Calculations on Hf_Ba in Ba2CuO3 (#71) (1 of 10 replaced) with TM (remark: doubtful: it includes the strain energy of another functional's geometry) yield a substitution energy of -1.90 eV.
With HSE06, we obtain for Mo_Ta in SbTaO4 (#52) (1 of 8 replaced) (remark: doubtful: it includes the strain energy of another functional's geometry) a substitution energy of 4.02 eV.
Calculations on F_O (5-fold site) in MgLa2TiO6 (#12) (1 of 18 replaced) with optB88-vdW+U yield a net spin magnetic moment per cell of 1 μ_B and a maximum spin magnetic moment on a single atom of 0.312 μ_B.
Calculations on Ir_Hf in t-HfO2 (1 of 8 replaced) with PBEsol yield a computed highest occupied to lowest unoccupied eigenvalue gap of 0.469 eV.
Calculations on a (110) film of RhNiAl2 (about 12 Å thick, with Ga for the outermost Al) with PBEsol yield an average distance from each atom to its closest neighbor of 2.484 Å, a separation of the outermost nuclei along the surface normal of 10.67 Å and a substituent–host NN distance in the slab of 2.535 Å.
With MGGAC, we obtain for neutral V_Ag in Sc2IrAg (#225) (supercell of 32 atoms) a density of states within about 0.4 eV of the Fermi energy of 0.575 states/eV per atom.
Calculations on the (100) surface of K2HOCl (P21/m) (12.1 Å film) with TM (remark: doubtful: the run may have ended in a false, metastable or unconverged electronic or spin state) yield an electron affinity (EA) of 1.88 eV.
Calculations on La7YGe3Se5 (#160) with PBEsol yield a V/N of 27.8 Å3/atom.
Calculations on CdTe (#136) with MACE-MPA-0+D3(BJ) (machine-learned potential) yield a V/N of 37.0 Å3/atom. As measured, CdTe (F-43m) has a volume of 34.01 Å³/atom (diffraction).
Calculations on Se substituting for As in In3Al2AsSb4 (I-4m2) (1 in 5) with PBEsol yield a computed highest occupied to lowest unoccupied eigenvalue gap of 0.000 eV.
With r²SCAN+rVV10, we obtain for MnBiVO5 (#2) a maximum spin magnetic moment on a single atom of 4.225 μ_B.
With HSE06, we obtain for Ba3Al2GeSi (#44) (remark: doubtful: it includes the strain energy of another functional's geometry) a formation energy of -0.48 eV atom⁻¹.
With r²SCAN, we obtain for neutral Mn_i in FrMnBr3 (#194) (supercell of 30 atoms) (remark: not the ground state) a maximum displacement of a host atom from its unrelaxed position of 0.635 Å.
With PBEsol, we obtain for Ir2PtNiAl4 (#99) a c33 of 246.3 GPa, a c44 of 117.9 GPa, a ν (Hill average) of 0.324, an aggregate compressional wave velocity VP of 5.298 km/s, a polycrystalline shear wave velocity of 2.701 km/s and a Debye temperature from elastic wave velocities of 381.2 K.
Calculations on Be_Cu (4-fold site) in paramelaconite (Cu4O3) (dopant: Be, 6.25%) with HSE06 yield a density of states within about 0.4 eV of the Fermi energy of 0.000 states/eV per atom, a net spin magnetic moment per cell of 7 μ_B and a maximum spin magnetic moment on a single atom of 0.724 μ_B.
Calculations on the Ti3Zn2Ga(110) surface (#123) (7.9 Å thick film) with LDA yield a density of states within about 0.2 eV of the Fermi energy of 1.239 states/eV per atom.
Calculations on the (0001) surface of EuCd2Sb2 (P-3m1) (14.9 Å film) with MS-B86bl yield a spin polarisation of the electronic states near the Fermi level of 96.93 % and a maximum spin magnetic moment on a single atom of 6.637 μ_B.
Calculations on Hf3ZrCo4 (#166) with r²SCAN+rVV10 yield a density of states within about 0.4 eV of the Fermi energy of 0.467 states/eV per atom, a spin polarisation of the electronic states near the Fermi level of 63.56 % and a maximum spin magnetic moment on a single atom of 1.441 μ_B.
Calculations on As_Bi in Sc2PBi (#194) (1 of 8 replaced) with PET-OMat-S (machine-learned potential) yield a substitution energy of -0.81 eV.
Calculations on CsRb3Cu2As2 (#6) with HSE06 yield a computed widest band gap in the vicinity of the Fermi level of 1.528 eV and a computed highest occupied to lowest unoccupied eigenvalue gap of 1.528 eV.
Calculations on Co4IrPtCu4Al6 (Fmm2) with PBEsol yield a theoretical density of 8.896 g cm⁻³, an average distance from each atom to its closest neighbor of 2.457 Å, a lattice parameter a of 5.718 Å, a b lattice parameter of 8.116 Å, a c of 16.72 Å and a mean bond length at the Pt site for 12-fold coordination of 2.650 Å.
Calculations on an ultrathin sheet of TlF (#57) (1-layer) with r²SCAN+rVV10 yield an average distance from each atom to its closest neighbor of 2.422 Å, a separation of the outermost nuclei along the surface normal of 3.215 Å, a lattice parameter a of 5.141 Å and a b lattice parameter of 5.141 Å.
With r²SCAN, we obtain for Fe_Sn in stannite-type Cu2HgSnSe4 (1 of 4 replaced) a lattice parameter a of 5.817 Å, a c of 11.42 Å, an average distance from the impurity site to the 4 nearest atoms of 2.401 Å and a relative change in mean atomic volume of -2.142 %.
Calculations on P_Bi in FrRb2Au3Bi2 (#166) (1 of 8 replaced) with r²SCAN yield a substitution energy of -0.44 eV.
Calculations on the MgTiIrPt(100) surface (#119) (4.1 Å thick film) with r²SCAN yield a computed band-gap energy of 0.00 eV.
Calculations on BaSr3Pd (#221) with optB88-vdW yield a density of states within about 0.4 eV of the Fermi energy of 0.825 states/eV per atom.
Calculations on Ga5AlAs4Sb2 (#25) with r²SCAN yield a computed widest band gap in the vicinity of the Fermi level of 0.663 eV and a computed highest occupied to lowest unoccupied eigenvalue gap of 0.663 eV.
Calculations on neutral C_i in Ti2MoRu (#123) (supercell of 32 atoms) with HSE06 yield a density of states within about 0.4 eV of the Fermi energy of 0.588 states/eV per atom.
With optB86b-vdW, we obtain for Sb_Y in YB6 (#221) (1 of 8 replaced) (remark: doubtful: it includes the strain energy of another functional's geometry) a substitution energy of 6.52 eV.
Calculations on SbAt3 (R-3) with optB88-vdW yield an effective mass of electrons of 0.38 m0.
Calculations on Cu substituting for Mg (site 2 of 2) in Mg3CdO4 (Pmn21) (1 in 12) with PBEsol yield a net spin magnetic moment per cell of 1 μ_B and a maximum spin magnetic moment on a single atom of 0.592 μ_B.
With N12, we obtain for TiNb6Ga (#38) a density of states within about 0.4 eV of the Fermi energy of 1.077 states/eV per atom.